Computed values

Compound	Symmetry	Case	Theory	Volume [Å³/atom]	lab value
Ta<sub>5</sub>W<sub>2</sub>	No. 12	-0.5% (001) biaxial strain	PET-OMat-S (machine-learned potential)	17.5	-
NiCuAl	No. 74	-	rVV10	12.9	-
BaSrPb	No. 129	-	PET-OMat-S (machine-learned potential)	44.7	-
monoclinic ZnWO<sub>4</sub>	-	-	PET-OMAD-S (machine-learned potential)	10.9	volume = 11.07 Å³/atom (293 K, diffraction)